BiHfSbO6 (P312) / r2SCAN / electronic permittivity by r2SCAN: 4.75
KAuF4 (I4/mcm) / r2SCAN / electronic permittivity by r2SCAN: 2.28
NaRhPbH6 (F-43m) / r2SCAN / electronic permittivity by r2SCAN: 5.46
NaH2S(SeH) (P21) / r2SCAN / electronic permittivity by r2SCAN: 3.30
AcBr3 (P6_3/m) / r2SCAN / electronic permittivity by r2SCAN: 3.76
AgAuF4 (I4/mcm) / r2SCAN / electronic permittivity by r2SCAN: 4.07
alpha-NaSbS2 / r2SCAN / electronic permittivity by r2SCAN: 6.54
monoclinic InSe / r2SCAN / electronic permittivity by r2SCAN: 9.92; vs observed: InSe (layered, R3m): electronic permittivity 7.34 (in the basal plane, reflectivity)
NaSrP (P-62m) / r2SCAN / electronic permittivity by r2SCAN: 6.72
CsSb(OH)4 (C2) / r2SCAN / electronic permittivity by r2SCAN: 2.83
NaLi(N3)2 (C2/m) / r2SCAN / electronic permittivity by r2SCAN: 2.57
La2SiO4Te (Pbcm) / r2SCAN / electronic permittivity by r2SCAN: 5.54
Y2BeO4 (Pnma) / r2SCAN / electronic permittivity by r2SCAN: 3.52
NaMgCl3 (R3c) / r2SCAN / electronic permittivity by r2SCAN: 2.67
BiNbO4 (P2/c) / r2SCAN / electronic permittivity by r2SCAN: 6.25
NaCuTe (P4/nmm) / r2SCAN / electronic permittivity by r2SCAN: 7.50
chalcopyrite CdSiAs2 (I-42d) / r2SCAN / electronic permittivity by r2SCAN: 11.32; vs observed: electronic permittivity 11.6 (in the basal plane)
Ca2SnGeTe4 (Cm) / r2SCAN / electronic permittivity by r2SCAN: 14.03
rhombohedral CsPbF3 / r2SCAN / electronic permittivity by r2SCAN: 2.83
SrC4O4 (I4/mcm) / r2SCAN / electronic permittivity by r2SCAN: 3.12
AgTaSiO5 (Cc) / r2SCAN / electronic permittivity by r2SCAN: 4.07
RbLiCu2Br4 (I222) / r2SCAN / electronic permittivity by r2SCAN: 3.33
LiCu2Br3 (Imm2) / r2SCAN / electronic permittivity by r2SCAN: 3.97
Rb2ZnTiO4 (I-4) / r2SCAN / electronic permittivity by r2SCAN: 3.18